monoclinic ZrVC2 [C2/m, monoclinic], +0.8% [100] uniaxial strain by RPBE -> electronic DOS in a window of about ±0.2 eV centered on the Fermi energy 0.457 states/eV per atom
hexagonal TiAg [P-6m2, hexagonal] by EAM (force field) -> atomic volume 17.7 Å³/atom [measured: TiAg (P4/mmm): volume 17.17 Å³/atom (diffraction)]
orthorhombic In5As3Sb2 [Imm2, orthorhombic] by SevenNet-0 (machine-learned potential) -> frequency of the lowest Γ-point optical mode (negative values denote imaginary frequencies) 36.09 cm^-1
hexagonal Ru5Pt [P-6m2, hexagonal], (0001) biaxial strain, ε = +0.75% by PET-OMAD-S (machine-learned potential) -> strain energy per atom 2.707 meV per atom, mean in-plane stress σ_∥ (positive = tensile) 4.146 GPa
Hf3TiTe8, sheet by PBEsol -> calculated electronic band gap 0.00 eV
Ga2NSb [P-4m2] by optB88-vdW -> atomic volume 20.2 Å³/atom
CuPt-ordered In2PAs by PBEsol -> a 4.230 Å, c lattice constant 20.75 Å, ρ_calc 5.199 g/cm³, average distance from each atom to its closest neighbor 2.570 Å
BiTaSe4, sheet, in-plane uniaxial ε = -1%, ⊥ shortest lattice translation by PBEsol -> calculated electronic band gap 0.00 eV
trigonal TaWS2Se2 [P3m1, trigonal], (0001) biaxial strain, ε = -1.5% by rVV10 (remark: doubtful: the average over energy may be far from the value at the Fermi level itself, and can even change the other way) -> electronic DOS in a window of about ±0.2 eV centered on the Fermi energy 0.456 states/eV per atom
monoclinic HfZrTi2O8 [Cm, monoclinic], -3% [010] uniaxial strain, lateral dimensions fixed by PET-OMAD-S (machine-learned potential) -> strain energy per atom 10.37 meV per atom, tension-positive uniaxial stress -8.468 GPa
monoclinic WNb2VO8 [Pm, monoclinic], -1.5% [100] uniaxial strain by PET-OMat-S (machine-learned potential) (remark: doubtful: it relaxed to a cell whose proportions differ from the given one's by over 8%) -> atomic volume 12.0 Å³/atom
rhombohedral KLiNb2O6 [R32, rhombohedral] by PBEsol -> electron band mass 0.48 mₑ